DFT results

## CaCoO2 (P4/mmm), -1% uniaxial strain along [100]
PET-OMat-S (machine-learned potential) results
volume: 12.3 Å^3/atom

## NbWMo2S8 (P-6m2), at 0.5 GPa
DFT-LDA results
volume: 17.1 Å^3/atom

## PbSiGe2 (R3m), -1% uniaxial strain along [1-100]
PW91 results
volume: 27.8 Å^3/atom

## A15 V3As
SevenNet-l3i5 (machine-learned potential) results
volume: 13.3 Å^3/atom

## Si3CGe2 (P3m1), at 4 GPa
GFN1-xTB (tight binding) results
volume: 18.1 Å^3/atom

## VWN2Se2 (P4/mmm)
PBE+D3(BJ) results
volume: 14.0 Å^3/atom

## HfMoN2 (P-6m2)
optB88-vdW results
volume: 10.9 Å^3/atom

## La2Co3 (Cmce), +2% uniaxial strain along [100]
DFT (PBE) results
volume: 19.2 Å^3/atom
expt.: unstrained La2Co3 (Cmce): volume 19.59 Å³/atom (diffraction)

## MoCl6 (Im-3m)
rev-vdW-DF2 results
volume: 33.9 Å^3/atom

## L12 NbCo3, at 7.5 GPa
r2SCAN meta-GGA results
volume: 11.5 Å^3/atom

## ScInCd2Al2O8 (Pm), at 12 GPa
DFT (PBE) results
volume: 11.1 Å^3/atom

## W2Mo2SeTe7 (P3m1), -3% biaxial strain in the (0001) plane
rev-vdW-DF2 results
volume: 23.6 Å^3/atom

## In2GaAlO6 (Cm), -2.4% biaxial strain in the (100) plane
SevenNet-l3i5 (machine-learned potential) results
volume: 12.1 Å^3/atom

## InB2Sb3 (Fmm2)
r2SCAN+rVV10 results
volume: 25.8 Å^3/atom

## LaYAl2O6 (R32)
DFT (PBE) results
volume: 10.8 Å^3/atom

## GaBAs2 (R3m), +2% biaxial strain in the (10-10) plane
PBE+D3 results
volume: 19.0 Å^3/atom